Simulation summary

Ba2Ca2P2O (I4/mmm) by r2SCAN+rVV10 => volume 25.4 Å³ per atom
Ag2GeTe3 (Cc) by r2SCAN+rVV10 => volume 30.5 Å³ per atom
half-Heusler FeTiTe by DFT (r2SCAN) => volume 16.6 Å³ per atom
SrGaAsO (P63mc) by DFT (r2SCAN) => volume 20.7 Å³ per atom
Sr3Cu2O6 (I4/mmm) by DFT (r2SCAN) => volume 13.3 Å³ per atom
Mn3C (trimanganese carbide) (Pnma) by DFT (r2SCAN) => volume 10.7 Å³ per atom
Ti2CN (P4/mmm) by DFT (r2SCAN) => volume 9.8 Å³ per atom
HoSeF (Pnma) by DFT (r2SCAN) => volume 21.0 Å³ per atom
Ca3Mo2Si3O12 (Ia-3d) by r2SCAN+U => volume 11.6 Å³ per atom
GeVO4 (Cmmm) by r2SCAN+U => volume 9.6 Å³ per atom
BaPd(SeO3)2 (C2/c) by DFT (r2SCAN) => volume 17.3 Å³ per atom
α-quartz-type aluminum phosphate by DFT (r2SCAN) => volume 12.9 Å³ per atom [experiment: volume 12.86 Å³/atom (diffraction)]
Mg3ReH7 (P63/mmc) by DFT (r2SCAN) => volume 9.7 Å³ per atom
BiAl2S4 (P4/nnc) by DFT (r2SCAN) => volume 24.8 Å³ per atom
matlockite-type barium hydride chloride by DFT (r2SCAN) => volume 23.4 Å³ per atom [experiment: volume 23.32 Å³/atom (diffraction)]
RbYbO2 (R-3m) by DFT (r2SCAN) => volume 16.4 Å³ per atom [experiment: volume 16.15 Å³/atom (diffraction)]
Al4SnS7 (Pc) by DFT (r2SCAN) => volume 23.3 Å³ per atom
AgMgGaTe3 (Cm) by r2SCAN+rVV10 => volume 31.3 Å³ per atom
L12 Pd3Sn (Pm-3m) by DFT (r2SCAN) => volume 16.0 Å³ per atom [experiment: volume 15.71 Å³/atom (diffraction)]
Ba3Y2O5F2 (I4/mmm) by DFT (r2SCAN) => volume 18.1 Å³ per atom
orthorhombic BaCu2Se2 by DFT (r2SCAN) => volume 21.7 Å³ per atom [experiment: volume 21.78 Å³/atom (diffraction)]
protoenstatite (magnesium metasilicate) by DFT (r2SCAN) => volume 10.8 Å³ per atom [experiment: volume 11.19 Å³/atom (diffraction)]
Rb2Ti6O13 (rubidium hexatitanate) (C2/m) by DFT (r2SCAN) => volume 13.0 Å³ per atom
Nb3Br8 (triniobium octabromide) (P-3m1) by r2SCAN+rVV10 => volume 25.8 Å³ per atom [experiment: Nb3Br8 (R-3m): volume 25.64 Å³/atom (diffraction)]